MoSi2O6 (space group C2/c) by Boltzmann equation in r²SCAN+U (remark: without scattering by spins) -> r2SCAN+U Boltzmann-transport phonon thermal conductivity anisotropy factor (highest/lowest direction) at room temperature 1.87, lowest directional κL at room temperature (r2SCAN+U, phonon BTE) 3.43 W m⁻¹ K⁻¹, average κ_lat (r2SCAN+U, 300 K) 4.73 W m⁻¹ K⁻¹
monoclinic Li₃Fe₅Cr₁₀O₂₄ (space group Cm) by Boltzmann equation in r²SCAN+U (remark: without scattering by spins) -> r2SCAN+U Boltzmann-transport phonon thermal conductivity anisotropy factor (highest/lowest direction) at room temperature 1.15, lattice thermal conductivity along the least conductive direction at room temperature (r2SCAN+U) 24.69 W m⁻¹ K⁻¹, directionally averaged κL at room temperature (BTE, r2SCAN+U) 26.88 W m⁻¹ K⁻¹
Li2BaMnV2O8 (space group P-3) by Boltzmann equation in r²SCAN+U (remark: without scattering by spins) -> r2SCAN+U Boltzmann-transport phonon thermal conductivity anisotropy factor (highest/lowest direction) at room temperature 1.15, lowest directional κL at room temperature (r2SCAN+U, phonon BTE) 2.81 W m⁻¹ K⁻¹, average κ_lat (r2SCAN+U, 300 K) 3.10 W m⁻¹ K⁻¹
β-chromic phosphate by Boltzmann equation in r²SCAN+U (remark: without scattering by spins) -> r2SCAN+U Boltzmann-transport phonon thermal conductivity anisotropy factor (highest/lowest direction) at room temperature 1.38, lowest directional κL at room temperature (r2SCAN+U, phonon BTE) 29.49 W m⁻¹ K⁻¹, average κ_lat (r2SCAN+U, 300 K) 33.36 W m⁻¹ K⁻¹
triclinic CaNb₄VO₁₂ (space group P1) by Boltzmann equation in r²SCAN+U (remark: without scattering by spins) -> r2SCAN+U Boltzmann-transport phonon thermal conductivity anisotropy factor (highest/lowest direction) at room temperature 1.52, lowest directional κL at room temperature (r2SCAN+U, phonon BTE) 2.74 W m⁻¹ K⁻¹, directionally averaged κL at room temperature (BTE, r2SCAN+U) 3.50 W m⁻¹ K⁻¹
monoclinic BaSr₂Y₂Cu₂PtO₁₀ (space group Cm) by Boltzmann equation in r²SCAN+U (remark: without scattering by spins) -> r2SCAN+U Boltzmann-transport phonon thermal conductivity anisotropy factor (highest/lowest direction) at room temperature 1.50, lowest directional κL at room temperature (r2SCAN+U, phonon BTE) 1.72 W m⁻¹ K⁻¹, directionally averaged κL at room temperature (BTE, r2SCAN+U) 2.26 W m⁻¹ K⁻¹, orientationally averaged lattice contribution to the thermal conductivity for a crystallite size of 50 nm at room temperature (DFT+U, r2SCAN functional) 1.7 W m⁻¹ K⁻¹
orthorhombic Ca₃Mn₂O₇ (space group Cmc2₁) by Boltzmann equation in r²SCAN+U (remark: without scattering by spins) -> r2SCAN+U Boltzmann-transport phonon thermal conductivity anisotropy factor (highest/lowest direction) at room temperature 1.14, lattice thermal conductivity along the least conductive direction at room temperature (r2SCAN+U) 4.36 W m⁻¹ K⁻¹, directionally averaged κL at room temperature (BTE, r2SCAN+U) 4.67 W m⁻¹ K⁻¹
monoclinic ferrous oxide (space group C2/c) by Boltzmann equation in r²SCAN+U (remark: without scattering by spins) -> r2SCAN+U Boltzmann-transport phonon thermal conductivity anisotropy factor (highest/lowest direction) at room temperature 1.36, lattice thermal conductivity along the least conductive direction at room temperature (r2SCAN+U) 8.10 W m⁻¹ K⁻¹, directionally averaged κL at room temperature (BTE, r2SCAN+U) 9.84 W m⁻¹ K⁻¹; vs experiment: FeO (Fm-3m): thermal conductivity = 2.3 W/(m K) (polycrystal, 298 K, laser flash)
orthorhombic FeGaO3 (space group Pna21) by Boltzmann equation in r²SCAN+U (remark: without scattering by spins) -> r2SCAN+U Boltzmann-transport phonon thermal conductivity anisotropy factor (highest/lowest direction) at room temperature 1.32, lowest directional κL at room temperature (r2SCAN+U, phonon BTE) 4.70 W m⁻¹ K⁻¹, average κ_lat (r2SCAN+U, 300 K) 5.24 W m⁻¹ K⁻¹
cubic BaSrNiWO₆ (space group F4̄3m) by Boltzmann equation in r²SCAN+U (remark: without scattering by spins) -> r2SCAN+U Boltzmann-transport phonon thermal conductivity anisotropy factor (highest/lowest direction) at room temperature 1.00, lowest directional κL at room temperature (r2SCAN+U, phonon BTE) 2.22 W m⁻¹ K⁻¹, average κ_lat (r2SCAN+U, 300 K) 2.22 W m⁻¹ K⁻¹
double perovskite strontium copper tellurate by Boltzmann equation in r²SCAN+U (remark: without scattering by spins) -> r2SCAN+U Boltzmann-transport phonon thermal conductivity anisotropy factor (highest/lowest direction) at room temperature 1.28, lowest directional κL at room temperature (r2SCAN+U, phonon BTE) 2.41 W m⁻¹ K⁻¹, directionally averaged κL at room temperature (BTE, r2SCAN+U) 2.85 W m⁻¹ K⁻¹, orientationally averaged lattice contribution to the thermal conductivity for a crystallite size of 50 nm at room temperature (DFT+U, r2SCAN functional) 2.1 W m⁻¹ K⁻¹
rhombohedral SrBiMnFeO₆ (space group R3) by Boltzmann equation in r²SCAN+U (remark: without scattering by spins) -> r2SCAN+U Boltzmann-transport phonon thermal conductivity anisotropy factor (highest/lowest direction) at room temperature 1.05, lowest directional κL at room temperature (r2SCAN+U, phonon BTE) 2.78 W m⁻¹ K⁻¹, average κ_lat (r2SCAN+U, 300 K) 2.82 W m⁻¹ K⁻¹